compound, symmetry, experiment, functional, volume [Å^3/atom]
In2GaAs3, Cc, -, GGA-PBEsol, 26.3
CdZn5S4Te2, Cm, -, Stillinger-Weber (force field), 23.5
IrCu, R-3m, -, PET-OMAD-S (machine-learned potential), 12.9
AlSb, F-43m, volume 28.86 Å³/atom (diffraction), r²SCAN, 29.5
CaZn2AsBi, P3m1, -, GGA-PBE, 24.7
KNaAlGaTe4, I222, -, GGA-PBE, 31.8
SiGeO4, P21, -, GGA-PBEsol, 15.6
KNa3Te2, P-4m2, -, GGA-PBE, 36.3
VMoCoNi3, C2, -, PET-OMat-S (machine-learned potential), 11.8
FeNiB2, Pmn21, -, GGA-PBE, 7.9
MoV4Si3, I4/mcm, -, vdW-DF2, 14.3
Cu2Al3, P-3m1, -, GGA-PBE, 15.0
Tl4Al4P4Sb3As, P3m1, -, GGA-PBEsol, 26.9
α-tin, -, volume 34.19 Å³/atom (diffraction), GGA-PBEsol, 35.1
InAl3N4, P3m1, -, GGA-PBEsol, 11.6
GaAlAsP, P3m1, -, r2SCAN+D3(BJ), 21.3